Computed values

With DFT (PBE), we obtain for CdCuW₂O₈ (P2, No. 3) a density of states within about 0.4 eV of the Fermi energy of 0.202 states/eV per atom, a DOS spin polarization near E_F of -72.87 % and a largest atomic spin magnetic moment of 0.607 Bohr magnetons.
Calculations on cubic perovskite BaTiO₃ (-1.2% uniaxial strain along [111]) with DFT (PBE) yield a calculated lowest direct band-gap energy E_dir of 1.891 eV. In experiments on unstrained BaTiO3 (Pm-3m), the band gap is 3.41 eV (thermal gap from high-temperature equilibrium conductivity (above 600 C), conductivity minimum vs PO2).
With SevenNet-l3i5 (machine-learned potential), we obtain for TiMo₂NiGe₈ (Pm, No. 6) an isotropic shear modulus μ (Hill approximation) of 30.96 GPa, an E_VRH of 85.23 GPa, a Voigt-Reuss-Hill Poisson ratio ν_VRH of 0.376, a longitudinal sound velocity v_l (polycrystalline) of 4.587 km s⁻¹, a polycrystalline transverse sound velocity of 2.042 km s⁻¹ and a θ_D from elastic constants of 270.0 K.
Calculations on ordered W₀.₈₇₅Mo₀.₁₂₅ (C2/m, No. 12) with DFT (PBE) yield a volume of 16.1 Å³/atom.
With DFT-LDA, we obtain for Mn₃Pt₃Ni₂ (P4mm, No. 99) (remark: not the ground state) a density of states within about 0.2 eV of the Fermi energy of 1.374 states/eV per atom, a DOS spin polarization near E_F of -2.46 % and a largest atomic spin magnetic moment of 2.821 Bohr magnetons.
Calculations on PtFe₂ (C2/m, No. 12) with DFT (PBE) yield an avg. NN distance at the Fe site (12 neighbors) of 2.658 Å.
With DFT (PBEsol), we obtain for Cs₆ZnSnS₆ (Cm, No. 8) a volume of 35.4 Å³/atom.
With HSE06 hybrid DFT, we obtain for antifluorite K₂Te (at 4 GPa) a calculated lowest direct band-gap energy E_dir of 3.476 eV.
Calculations on a 2D slab of GeSb₂S₄ with HSEsol yield a calculated lowest direct band-gap energy E_dir of 0.625 eV.
Calculations on antifluorite Li2S (Fm-3m) with PBE+D3 yield a volume of 14.9 Å³/atom. In experiments on Li2S (Fm-3m), the volume is 15.62 Å³/atom (diffraction).
Calculations on ScTaP₂ (P3̄m1, No. 164) with DFT (PBEsol) yield a density of states within about 0.2 eV of the Fermi energy of 0.323 states/eV per atom.
With SCAN, we obtain for IrCo (R3̄m, No. 166) (-2.4% biaxial strain in the (11-20) plane) a density of states within about 0.4 eV of the Fermi energy of 1.034 states/eV per atom and a largest atomic spin magnetic moment of 1.791 Bohr magnetons.
With r2SCAN meta-GGA, we obtain for a 2D slab of Ge₂Sc₂S₅ (remark: doubtful: it includes the strain energy of another functional's geometry) a heat of formation of -1.25 eV atom⁻¹.
Calculations on orthorhombic BaI2 (Pnma) (+4.5% biaxial strain in the (001) plane) with r2SCAN meta-GGA yield a strain energy of 15.53 meV atom⁻¹ and a mean in-plane stress (negative in compression) of 1.223 GPa.
With DFT-LDA, we obtain for TiNbRu₂ (P4/mmm, No. 123) (remark: doubtful: it includes the strain energy of another functional's geometry) a heat of formation of -0.48 eV atom⁻¹.
Calculations on α-BiB3O6 (C2) (-1.6% uniaxial strain along [001]) with DFT (PBEsol) yield a volume of 11.4 Å³/atom. Experimentally, unstrained BiB3O6 (C2) has a volume of 11.13 Å³/atom (diffraction).
With SevenNet-0 (machine-learned potential), we obtain for GeTiO₄ (P6₃mc, No. 186) a total energy with respect to the P6̄m2-ordered phase of -11.71 meV atom⁻¹.
Calculations on PdCoSi₂ (Pmc2₁, No. 26) with PET-OMat-S (machine-learned potential) (remark: without LO-TO splitting) yield a highest Γ-point phonon frequency of 405 cm-1.
Calculations on CoAg₂Al₅ (P3̄m1, No. 164) (+0.8% uniaxial strain along [0001]) with EAM (force field) (remark: doubtful: it relaxed to a cell whose proportions differ from the given one's by over 8%) yield a volume of 16.1 Å³/atom.
Calculations on Li₂Ni₁₂As₇ (P6̄, No. 174) with DFT (PBE) yield a heat of formation of -0.36 eV atom⁻¹.
With rSCAN, we obtain for a sheet of Sb2Se2Te a calculated lowest direct band-gap energy E_dir of 1.127 eV.
Calculations on CsLuS₂ (R3̄m, No. 166) with PBE+D3 yield a volume of 27.6 Å³/atom.
Calculations on alpha-FeSO₄ (Cmcm, No. 63) (-2.4% uniaxial strain along [100]) with HSE03 yield a calculated band gap of 3.57 eV.
With r2SCAN meta-GGA, we obtain for HfZrNbN3 (I4mm) (+1.6% biaxial strain in the (001) plane) a density of states within about 0.2 eV of the Fermi energy of 0.353 states/eV per atom.
Calculations on Zn₃As₂ (Pn3̄m, No. 224) (at 3 GPa) with PW91 (remark: doubtful) yield a density of states within about 0.2 eV of the Fermi energy of 0.158 states/eV per atom.
With PBEsol+SOC, we obtain for ordered Si₀.₂₅Ge₀.₇₅ (P4̄m2, No. 115) a volume of 22.3 Å³/atom.
With r2SCAN meta-GGA, we obtain for TiSiO₄ (P2, No. 3) (-1.2% uniaxial strain along [010]) a length of lattice vector a of 5.253 Å, a unit-cell parameter b of 9.342 Å, a unit-cell edge length c of 5.910 Å, a mass per unit volume of 2.404 g/cm³, a ⟨d_NN⟩ of 1.683 Å and a shortest O–neighbor distance in the first coordination shell of 1.615 Å.
Calculations on B4N3P (P-6m2) with rev-vdW-DF2 yield an elastic tensor component C33 of 33.38 GPa, an elastic tensor component C44 of 4.09 GPa and a Voigt-Reuss-Hill Poisson ratio ν_VRH of 0.263.
Calculations on In2GaAlO6 (Cm) with DFT (PBEsol) yield a volume of 11.6 Å³/atom.
Calculations on AgP2VSe6 (C2) with HSEsol yield a largest atomic spin magnetic moment of 1.939 Bohr magnetons.
Calculations on BiBr (C2/m, No. 12) with HSE06@PBE yield a calculated lowest direct band-gap energy E_dir of 1.128 eV.
Calculations on CaZnSSe (P3m1, No. 156) with HSE06@PBE yield a calculated lowest direct band-gap energy E_dir of 2.922 eV.